First-principles data

Q: What does MACE-MPA-0 (machine-learned potential) give for hexagonal Rb3Cl2Br (P-6m2, hexagonal) (-1.2% uniaxial strain along [0001])?
A: The ΔE vs. the undeformed cell is 0.504 meV per atom and the stress along the uniaxial loading direction (positive for tension) is -0.348 GPa.

Q: What does PBEsol give for orthorhombic Ni6Pd3Fe2Mn (Pmm2, orthorhombic) (+1.6% biaxial strain in the (001) plane)?
A: The longest Mn bond length in the first coordination shell is 2.603 angstrom and the εzz (z normal to the (001) plane) is -1.824 %.

Q: What does MACE-MPA-0 (machine-learned potential) give for monoclinic Zn5FeO6 (Cm, monoclinic) (remark: without LO-TO splitting)?
A: The highest phonon wavenumber at q = 0 (without LO–TO splitting) is 493 cm-1.

Q: What does r2SCAN give for orthorhombic AlGa6Sb7 (Imm2, orthorhombic) (+1% biaxial strain in the (001) plane)?
A: The mean atomic volume is 29.3 Å3/atom.

Q: What does rev-vdW-DF2 give for Sn3PbO4 (Cm)?
A: The formation energy from the elements is -1.31 eV/atom.

Task: estimate the PBEsol result for cubic WMnSrBaO6 (F-43m, cubic) (at 16 GPa).
Answer: maximum atom-resolved spin moment 1.292 Bohr magnetons

Task: estimate the HSE06@PBE result for monoclinic HfCO4 (Cc, monoclinic).
Answer: calculated Eg^dir 6.469 eV

Task: estimate the PET-OMat-S (machine-learned potential) result for rhombohedral AlGaAsSb (R3m, rhombohedral) (remark: without LO-TO splitting).
Answer: highest phonon wavenumber at q = 0 (without LO–TO splitting) 313 cm-1

Q: What does r2SCAN give for monoclinic Cd2Mg5O7 (C2/m, monoclinic)?
A: The calculated Eg^dir is 3.154 eV.

Task: estimate the HSE06 result for trigonal In2Zn2S5 (P-3m1, trigonal).
Answer: calculated Eg^dir 1.279 eV
In experiments on In2Zn2S5 (IIIa, R3m), the band gap is 2.62 eV (300 K, direct, E perpendicular to c, reflection).

Task: estimate the CHGNet 0.3.0 (machine-learned potential) result for MgCu2-type Pt2Y.
Answer: mean atomic volume 19.1 Å3/atom
When it is measured, the volume is 18.22 Å³/atom (diffraction).

Q: What does PBE give for cubic Mn2CoFe (F-43m, cubic) (-1% biaxial strain in the (111) plane)?
A: The mean atomic volume is 11.3 Å3/atom.